WZ indium arsenide was studied in GFN1-xTB (tight binding) (remark: without LO-TO splitting), where its maximum zone-center phonon frequency (no LO-TO splitting) equals 232 cm^-1. When InAs (P63mc) is measured, the highest zone-centre phonon is 217.2 cm⁻¹ (nanostructure, 78 K, Raman scattering).
NbMoN2 (space group P-6m2) was studied in DFT-PBE, where its E_f equals -0.6 eV per atom.
Sr2HfZrO6 (space group P4/mmm) (10 GPa) was studied in DFT-PBEsol, where its volume strain εV equals -5.108 %.
Within DFT-PBE, Ag2InGaTe4 (space group Fmm2) is found to have an energy relative to the I-4 ordering of 14.78 meV per atom.
An isolated sheet of WSSe (+0.75% in-plane biaxial strain) was studied in CHGNet 0.3.0 (machine-learned potential), where its lowest zone-center optical phonon frequency (negative if imaginary) equals 161.8 cm^-1.
Within DFT-PBEsol, alpha-NaH2N ([001] axis strained uniaxially by +4.5%) is found to have a lowest zone-center optical phonon frequency (negative if imaginary) of -31.26 cm^-1, an average ε∞ of 2.586 and a direction-averaged n(0) of 1.608.
Hf2CrN3 (space group P-3m1) was studied in PBE+rVV10L, where its DOS near EF (about ±0.2 eV) equals 0.321 states/eV per atom, its spin polarization around the Fermi energy equals -10.92 % and its largest atomic spin magnetic moment equals 2.013 μ_B.
Within WC, Ag3GaO3 (space group R32) is found to have a theoretical bandgap of 0.0 eV.
An isolated sheet of Sb2SeTe2 (+1.5% in-plane biaxial strain) was studied in PET-OMat-S (machine-learned potential), where its elastic strain energy equals 3.065 meV per atom and its average in-plane stress (tensile positive) equals 1.008 N/m.
Within hybrid DFT (HSE06), Ti2VS4Se2 (space group P3m1) (-3% equibiaxial strain in (0001)) is found to have a largest atomic spin magnetic moment of 1.242 μ_B.
Within MACE-MPA-0 (machine-learned potential), Ru2CoPtSi8 (space group P4mm) is found to have an E_f of -0.4 eV per atom.
Within PBE+D3(BJ), Sb2STe2 (space group R3m) ((0001) biaxial strain, ε∥ = +1%, ε⊥ = 0) is found to have an average nearest-neighbor distance of 2.912 Å, a shortest Sb–X distance (X in the first shell) of 2.742 Å and a maximum distance from Sb to its first-shell neighbors of 3.197 Å.
AgAlSSe (space group Cc) was studied in PW91, where its directional harmonic mean hole mass ⟨1/mh*⟩⁻¹ equals 0.489 m0.
SiSn (space group P-6m2) was studied in MACE-MPA-0 (machine-learned potential), where its C44 equals 18.63 GPa.
Within DFT (r2SCAN), HfMo5CN5 (space group P3m1) (-3% biaxial strain in the (11-20) plane) is found to have a DOS near EF (about ±0.4 eV) of 0.386 states/eV per atom, an elastic strain energy of 44.01 meV per atom and an avg. in-plane stress (+ = tension) of -23.39 GPa.
Within DFT-PBEsol, Mg3CdZn4O8 (space group Pm) (+3% [001]/[010] shear strain) (remark: doubtful: the differences between the cells may be largely numerical noise or rounding) is found to have a directional harmonic mean hole mass ⟨1/mh*⟩⁻¹ of 0.729 m0.
Within DFT-PBEsol, Ba2ScTaO6 (space group P4/mmm) (under uniaxial strain of +1.5% in the [100] direction, other dimensions fixed) (remark: without LO-TO splitting) is found to have a maximum zone-center phonon frequency (no LO-TO splitting) of 749 cm^-1.
24R-silicon carbide (space group R3m) (-0.75% equibiaxial strain in (0001)) was studied in DFT-PBEsol, where its elastic strain energy equals 2.239 meV per atom and its avg. in-plane stress (+ = tension) equals -4.605 GPa.
Within DFT (LDA), VSnS2Se2 (space group P3m1) (+1.5% equibiaxial strain in (0001)) is found to have a net magnetic moment μ of 0.2 μB per atom.
Within MACE-MPA-0 (machine-learned potential), MgCuO2 (space group Cm) (remark: without LO-TO splitting) is found to have a maximum zone-center phonon frequency (no LO-TO splitting) of 540 cm^-1.
Within DFT-PBEsol, C2Si3 (space group Cm) (under uniaxial strain of -3.6% in the [100] direction, other dimensions fixed) is found to have an average nearest-neighbor distance of 1.808 Å, a shortest C–X distance (X in the first shell) of 1.548 Å and a maximum distance from C to its first-shell neighbors of 1.913 Å.
M'-type yttrium tantalate (5 GPa) was studied in MS2, where its average electron effective mass equals 1.77 m0.
Within PBE+D3(BJ), Ga2TeSe (space group P-6m2) (remark: without LO-TO splitting) is found to have a maximum zone-center phonon frequency (no LO-TO splitting) of 292 cm^-1.
Within revTPSS, TiNbCo6 (space group P-6m2) (+1.5% [0001]/[1-100] shear strain) is found to have a net magnetic moment μ of 0.0 μB per atom.
AlB3N2As2 (space group P3m1) was studied in SCAN, where its DOS near EF (about ±0.2 eV) equals 0.178 states/eV per atom.
Within DFT (LDA), ilmenite-type NiMnO3 is found to have a net magnetic moment μ of 0.2 μB per atom. In the lab, it shows a saturation moment per atom of 0.152 μB (0 K).
YScTa2O8 (space group C2) (+1% equibiaxial strain in (001)) was studied in DFT-PBE, where its theoretical minimum direct band gap equals 3.924 eV.
Within PET-OMat-S (machine-learned potential), Cs2ClBr (space group C2/m) ((001) biaxial strain, ε∥ = +1.6%, ε⊥ = 0) is found to have an elastic strain energy of 1.958 meV per atom and an avg. in-plane stress (+ = tension) of 0.386 GPa.
Within SevenNet-l3i5 (machine-learned potential), Sn4S3Se5 (space group P3m1) (remark: doubtful: it includes the strain energy of another functional's geometry) is found to have an E_f of -0.1 eV per atom.
Within DFT-PBEsol, hexagonal tungsten carbide (space group P-6m2) is found to have a V/N of 10 A^3/atom. When WC (P-6m2) is measured, the volume is 10.38 Å³/atom (300 K, diffraction).
MnFe2CoNi8 (space group P4/mmm) ([001] axis strained uniaxially by -1.5%) was studied in DFT-PBE, where its net magnetic moment μ equals 1.3 μB per atom.
Within GFN1-xTB (tight binding), titanium nitride ([001] axis strained uniaxially by -1.5%) is found to have a V/N of 9 A^3/atom. Experimentally, unstrained TiN (Fm-3m) has a volume of 9.49 Å³/atom (diffraction).